Nd2Si2O7 (C2/m)
functional: PET-OMat, Reuss's bound at 300 K (on a structure that the potential relaxed and DFT didn't)
MLFF Reuss bound on the bulk modulus at T = 300 K: 118 GPa

LuCuW2O8 (P-1)
functional: a learned potential, Reuss's bound at 300 K, on a structure that the potential relaxed and DFT didn't
MLFF Reuss bound on the bulk modulus at T = 300 K: 96.2 GPa

Tl2TeSe4 (Pmn2_1, No. 31)
functional: a learned potential, Reuss's bound at 300 K, on a structure that the potential relaxed and DFT didn't
MLFF Reuss bound on the bulk modulus at T = 300 K: 22.2 GPa

tetragonal lanthanum vanadate (I4_1/amd, No. 141)
functional: a learned potential, Reuss's bound at 300 K, on a structure that the potential relaxed and DFT didn't
MLFF Reuss bound on the bulk modulus at T = 300 K: 115.8 GPa
lab value: LaVO4 (I41/amd): bulk modulus = 93 GPa (nanostructure, high-pressure XRD)

zincblende magnesium selenide
functional: a learned potential, Reuss's bound at 300 K, on a structure that the potential relaxed and DFT didn't
MLFF Reuss bound on the bulk modulus at T = 300 K: 51.2 GPa
lab value: MgSe (Fm-3m): bulk modulus = 62.8 GPa (powder, energy-dispersive X-ray diffraction under pressure)

BaHfB2O6 (R-3, No. 148)
functional: PET-MAD, Reuss's bound at 300 K, on a structure that the potential relaxed and DFT didn't
MLFF Reuss bound on the bulk modulus at T = 300 K: 81.5 GPa

ScAl(BO3)2 (R-3, No. 148)
functional: PET-OMAD, Reuss's bound at 300 K (on a structure that the potential relaxed and DFT didn't)
MLFF Reuss bound on the bulk modulus at T = 300 K: 174 GPa

sodium aluminum sulfide NaAlS2 (R-3m, No. 166)
functional: a learned potential, Reuss's bound at 300 K, on a structure that the potential relaxed and DFT didn't
MLFF Reuss bound on the bulk modulus at T = 300 K: 63.3 GPa

GeTa4O12 (I-4, No. 82)
functional: PET-OMAD, Reuss's bound at 300 K (on a structure that the potential relaxed and DFT didn't)
MLFF Reuss bound on the bulk modulus at T = 300 K: 138 GPa

rosiaite-type strontium metaantimonate
functional: PET-OMAD, Reuss's bound at 300 K (on a structure that the potential relaxed and DFT didn't)
MLFF Reuss bound on the bulk modulus at T = 300 K: 79 GPa

lithium dysprosium sulfide Li3DyS3 (Pm, No. 6)
functional: a learned potential, Reuss's bound at 300 K, on a structure that the potential relaxed and DFT didn't
MLFF Reuss bound on the bulk modulus at T = 300 K: 34.9 GPa

manganese fluorosilicate (MnSiF6) (P312, No. 149)
functional: PET-OMat, Reuss's bound at 300 K (on a structure that the potential relaxed and DFT didn't)
MLFF Reuss bound on the bulk modulus at T = 300 K: 56 GPa

Ta4SiO12 (I-4)
functional: PET-OMAD, Reuss's bound at 300 K (on a structure that the potential relaxed and DFT didn't)
MLFF Reuss bound on the bulk modulus at T = 300 K: 149 GPa

yttrium germanide YGe3 (Cmcm, No. 63)
functional: PET-OMAD, Reuss's bound at 300 K (on a structure that the potential relaxed and DFT didn't)
MLFF Reuss bound on the bulk modulus at T = 300 K: 74 GPa

calcium iron oxide Ca4FeO5 (R-3m, No. 166)
functional: a learned potential, Reuss's bound at 300 K, on a structure that the potential relaxed and DFT didn't
MLFF Reuss bound on the bulk modulus at T = 300 K: 120.8 GPa

Y3Pt5Al6 intermetallic (Immm, No. 71)
functional: a learned potential, Reuss's bound at 300 K, on a structure that the potential relaxed and DFT didn't
MLFF Reuss bound on the bulk modulus at T = 300 K: 133.7 GPa

Th4Pa3Ru3 (P63mc)
functional: PET-OMat, Reuss's bound at 300 K, on a structure that the potential relaxed and DFT didn't
MLFF Reuss bound on the bulk modulus at T = 300 K: 69.3 GPa

Cu4SiAs2P6 (P-1, No. 2)
functional: a learned potential, Reuss's bound at 300 K, on a structure that the potential relaxed and DFT didn't
MLFF Reuss bound on the bulk modulus at T = 300 K: 86.7 GPa

barium bismuth iodide Ba2BiI (R-3m, No. 166)
functional: a learned potential, Reuss's bound at 300 K, on a structure that the potential relaxed and DFT didn't
MLFF Reuss bound on the bulk modulus at T = 300 K: 20.1 GPa

uranium osmium silicide U4Os7Si6 (Im-3m, No. 229)
functional: PET-OMat, Reuss's bound at 300 K (on a structure that the potential relaxed and DFT didn't)
MLFF Reuss bound on the bulk modulus at T = 300 K: 203 GPa

lutetium hafnium oxide Lu2HfO5 (Cmcm, No. 63)
functional: PET-OMat, Reuss's bound at 300 K, on a structure that the potential relaxed and DFT didn't
MLFF Reuss bound on the bulk modulus at T = 300 K: 149.6 GPa

MgGe2F6 (C2/c, No. 15)
functional: a learned potential, Reuss's bound at 300 K, on a structure that the potential relaxed and DFT didn't
MLFF Reuss bound on the bulk modulus at T = 300 K: 7.3 GPa

Fe3TiO6 (P1)
functional: PET-OMat, Reuss's bound at 300 K, on a structure that the potential relaxed and DFT didn't
MLFF Reuss bound on the bulk modulus at T = 300 K: 153.8 GPa

lithium metaborate (LiBO2) (Pna2_1, No. 33)
functional: PET-OMAD, Reuss's bound at 300 K (on a structure that the potential relaxed and DFT didn't)
MLFF Reuss bound on the bulk modulus at T = 300 K: 145 GPa

scandium iron germanide ScFeGe (P-62m, No. 189)
functional: PET-OMat, Reuss's bound at 300 K, on a structure that the potential relaxed and DFT didn't
MLFF Reuss bound on the bulk modulus at T = 300 K: 102.8 GPa

cobalt niobium oxide CoNbO4 (C2/m, No. 12)
functional: PET-OMAD, Reuss's bound at 300 K (on a structure that the potential relaxed and DFT didn't)
MLFF Reuss bound on the bulk modulus at T = 300 K: 184 GPa